Computed values

crystal & symmetry & functional & remark & formation energy [eV/atom] & experiment \\
\hline
ZrAg₂CdS₄ & I4̄ & HSE06 & - & -0.8 & - \\
GeZr₃C₃Sn & Amm2 & PET-MAD-S 1.6 (machine-learned potential) & - & 0.2 & - \\
Ni₄SrO₈ & R3̄m & GGA-PBEsol & - & -1.2 & - \\
TlLi₂AsS₄ & I4̄2m & GGA-PBEsol & - & -0.7 & - \\
Ni₃Ag₂Co₃ & P3m1 & PET-OMat-S (machine-learned potential) & - & 0.2 & - \\
In₂B₃As₂Sb₃ & Imm2 & r²SCAN & - & 0.3 & - \\
AlIr₂Mo & P4/mmm & AM05 & - & -0.6 & - \\
CdSnPAs & I212121 & rev-vdW-DF2 & doubtful: it includes the strain energy of another functional's geometry & -0.1 & - \\
ZrHfGeS6 & P3m1 & LDA & - & -1.2 & - \\
CoRuZrSc & F4̄3m & r²SCAN & doubtful: a missing or small moment may come from starting with too little spin, or none & -0.5 & - \\
K2GaBC2 & C2/m & LDA & doubtful: it includes the strain energy of another functional's geometry & 0.4 & - \\
LaY2In3 & P4/mmm & r²SCAN & - & -0.6 & - \\
Hg3Be2Se5 & R3m & SevenNet-0 (machine-learned potential) & - & -0.3 & - \\
IrNbHf₂O₈ & Cmm2 & GGA-PBEsol & - & -2.6 & - \\
Hf₆TeSe₃ & Amm2 & rVV10 & - & -0.8 & - \\
3R-WSe2 & R3m & r²SCAN+D3(BJ)-ATM & - & -0.6 & WSe2 (P63/mmc): formation enthalpy = -190 kJ/mol (at 298 K) \\
Mg₃BeO₄ & I4̄2m & MACE-MPA-0 (machine-learned potential) & - & -2.7 & - \\
Al₅P₃NSb & R3m & r²SCAN+SOC & - & -0.5 & - \\
WScO₄ & Cmmm & r²SCAN & - & -2.8 & - \\
SrCu2Ga & R-3m & HSE06 & doubtful: it includes the strain energy of another functional's geometry & -0.3 & - \\
Na4GaI2Cl3 & Cm & PET-MAD-S 1.6 (machine-learned potential) & - & -1.6 & - \\
K2AgRhF6 & Fm-3m & SevenNet-0 (machine-learned potential) & - & -2.0 & - \\
Al₂CuAsSe₂ & I4̄m2 & PET-OMat-S (machine-learned potential) & - & -0.6 & - \\
Ga3Al2As2Sb3 & R3m & r²SCAN+D3(BJ) & - & -0.3 & - \\